Task: estimate the r²SCAN+rVV10 result for Sr3Ca3SiS8 (R-3m).
Answer: calculated band gap 1.44 eV

Task: estimate the DFT (PBEsol) result for MgIr3 (Imm2).
Answer: softest optical mode frequency at q = 0 (negative if unstable) 121.8 1/cm

Q: What does GW (G0W0 from HSE06) give for RuAl2 (Fddd) (+0.75% uniaxial strain along [010])?
A: The calculated band gap is 1.11 eV.
Experimentally, unstrained RuAl2 (Fddd) has a band gap of 0.3 eV (polycrystal, 95% dense, Arrhenius fit of resistivity above 500 K).

Q: What does r²SCAN+D3(BJ) give for trigonal WMoS$_{3}$Se (No. 156) (under 2 GPa)?
A: The calculated smallest valence-to-conduction band gap at the same k-point is 1.208 eV.

Q: What does SCAN+rVV10 give for trigonal Li$_{3}$HfZr$_{2}$Se$_{6}$ (No. 162)?
A: The average volume per atom is 19.7 Å³ per atom.

Q: What does hybrid DFT (HSE06) give for ScSi2 (Cmcm)?
A: The DOS near E$_{F}$ (about ±0.2 eV) is 0.297 states/eV per atom.

Task: estimate the rev-vdW-DF2 result for ZrSe (P63/mmc).
Answer: enthalpy of formation -1.37 eV per atom

Q: What does SevenNet-0 (machine-learned potential) give for rhombohedral Lu$_{2}$IrNi$_{3}$ (No. 166)?
A: The C$_{44}$ is 29.77 GPa, the VRH Poisson's ratio is 0.370, the speed of sound (longitudinal, polycrystalline) is 3.789 km s⁻¹, the shear sound speed (polycrystalline) is 1.721 km s⁻¹ and the Debye temperature from elastic wave velocities is 232.3 K.

Q: What does PET-OMat-S (machine-learned potential) give for ZnCu4Er (No. 216)?
A: The enthalpy of formation is -0.25 eV per atom.

Task: estimate the DFT (PBEsol) result for GeS2 (I-42d) (+2.4% biaxial strain in the (110) plane) (remark: without LO-TO splitting).
Answer: highest optical phonon frequency at Γ 390 1/cm

Q: What does DFT (r2SCAN) give for trigonal TiMoHfC$_{3}$ (No. 156) (remark: without LO-TO splitting)?
A: The highest optical phonon frequency at Γ is 726 1/cm.

Task: estimate the hybrid DFT (HSE06) result for monoclinic Pb$_{2}$Sn$_{3}$HgS$_{6}$ (No. 8).
Answer: effective mass of electrons 0.25 mₑ

Q: What does HSE06+D3(BJ) give for orthorhombic GaCl (No. 63) ([001] axis strained uniaxially by +1.6%) (remark: doubtful: it relaxed to a cell whose proportions differ from the given one's by over 8%)?
A: The calculated smallest valence-to-conduction band gap at the same k-point is 1.429 eV, the strain energy per atom is 1.424 meV per atom and the σ (uniaxial, tension positive) is 1.153 GPa.

Q: What does DFT (r2SCAN) give for tetragonal Sr$_{2}$AgAl (No. 123)?
A: The calculated density is 4.244 g/cc, the ⟨d$_{NN}$⟩ is 3.395 Å, the unit-cell parameter a is 3.842 Å, the c-axis lattice parameter is 8.219 Å and the average nearest-neighbor distance at the 8-coordinate Al site is 3.430 Å.

Q: What does GW (G0W0 from r²SCAN) give for tetragonal AlB$_{2}$P$_{2}$As (No. 119) (-1% equibiaxial strain in (001))?
A: The calculated band gap is 1.26 eV.

Q: What does r²SCAN+rVV10 give for trigonal ordered SnS$_{0.25}$Se$_{1.75}$ (No. 156)?
A: The average volume per atom is 26.0 Å³ per atom.

Q: What does DFT (r2SCAN) give for MgScCu2 (P4/mmm)?
A: The intrinsic resistivity at 300 K is 12.4 uOhm cm.

Q: What does TPSSh give for rhombohedral Sr$_{2}$AgSb (No. 166)?
A: The average volume per atom is 31.4 Å³ per atom.

Task: estimate the vdW-DF-C09 result for orthorhombic La$_{2}$Au$_{3}$Cu (No. 25) (remark: doubtful: it includes the strain energy of another functional's geometry).
Answer: enthalpy of formation -0.60 eV per atom

Task: estimate the hybrid DFT (HSE06) result for trigonal LaYPd$_{2}$Ga$_{2}$ (No. 164) (with the lattice vectors of LaScPd$_{2}$Ga$_{2}$).
Answer: calculated band gap 0.00 eV

Q: What does rVV10 give for cubic Hg$_{7}$Sn (No. 225)?
A: The enthalpy of formation is 0.04 eV per atom.

Q: What does SCAN0 give for orthorhombic Y$_{2}$GeO$_{5}$ (No. 36) (+1% equibiaxial strain in (001))?
A: The calculated band gap is 4.80 eV.

Task: estimate the SevenNet-l3i5 (machine-learned potential) result for VPd (P2/m).
Answer: average volume per atom 14.1 Å³ per atom

Task: estimate the rVV10 result for monoclinic KSeS$_{7}$ (No. 8).
Answer: calculated band gap 0.00 eV

Task: estimate the DFT (PBEsol) result for orthorhombic Hf$_{3}$NbNi$_{2}$ (No. 42) (remark: without LO-TO splitting).
Answer: highest optical phonon frequency at Γ 261 1/cm

Q: What does LAK give for cubic LiHfCu$_{4}$ (No. 216)?
A: The DOS near E$_{F}$ (about ±0.2 eV) is 0.523 states/eV per atom.

Q: What does DFT (PBEsol) give for monoclinic Ag$_{3}$AlGa$_{2}$O$_{6}$ (No. 12) ([001] axis strained uniaxially by +1%)?
A: The average volume per atom is 11.6 Å³ per atom.

Task: estimate the BEEF-vdW result for 3R-NbSe$_{2}$.
Answer: DOS near E$_{F}$ (about ±0.2 eV) 0.967 states/eV per atom and average v$_{F}$ 2.155 10⁵ m/s

Task: estimate the hybrid DFT (HSE06) result for Pb3Si4Ge (Pm).
Answer: DOS near E$_{F}$ (about ±0.4 eV) 0.176 states/eV per atom and energy of mixing ΔE$_{mix}$ (reference states: Pb$_{3}$Ge$_{5}$ and Pb$_{3}$Si$_{5}$, both in space group Pmm2) 9.675 meV per atom

Q: What does DFT (r2SCAN) give for YGdAl4 (F-43m)?
A: The average volume per atom is 20.3 Å³ per atom.

Task: estimate the PET-OMat-S (machine-learned potential) result for monoclinic Sc$_{2}$GaAlN$_{4}$ (No. 10) ([100] axis strained by +2%, remaining dimensions unchanged).
Answer: strain energy per atom 4.834 meV per atom and σ (uniaxial, tension positive) 7.409 GPa

Task: estimate the DSH result for MgTe (R-3m) (-1% uniaxial strain along [11-20]).
Answer: calculated band gap 3.40 eV
In experiments on unstrained MgTe (zincblende, F-43m), the band gap is 3.4 eV (direct, low temperature).